PET-MAD-S 1.6+D3(BJ) (machine-learned potential) gives Cs₂CaH₂F₂ [#139] (at 1 GPa) a volume of 21.4 Å³/atom.
Measurements on Cu3AsS4 (Pmn21) at ambient pressure find a volume of 18.46 Å³/atom (diffraction). GGA-PBEsol predicts that Cu₃AsS₄ [#215] (at 0.5 GPa) has a volume of 17.8 Å³/atom.
GGA-PBEsol gives In6AlAs6Sb [R3m] (at 4 GPa) a volume of 26.5 Å³/atom.
HSE12s predicts that Ti₆N [#162] has a volume of 15.1 Å³/atom.
Experiment gives unstrained Ga2O3 (C2/m) a volume of 10.44 Å³/atom (273 K, diffraction). vdW-DF2 predicts that beta-Ga2O3 [C2/m] (-1.6% uniaxial strain along [100]) has a volume of 11.5 Å³/atom.
HSE06 hybrid DFT gives InGa3P3Sb [R3m] (+0.5% biaxial strain in the (0001) plane) a volume of 23.9 Å³/atom.
PET-MAD-S 1.6+D3(BJ) (machine-learned potential) gives ordered InTe₀.₂₅Se₀.₂₅S₀.₅ [#160] a volume of 29.1 Å³/atom.
r2SCAN meta-GGA gives Ti₂MoC₂Si [#187] a volume of 11.9 Å³/atom.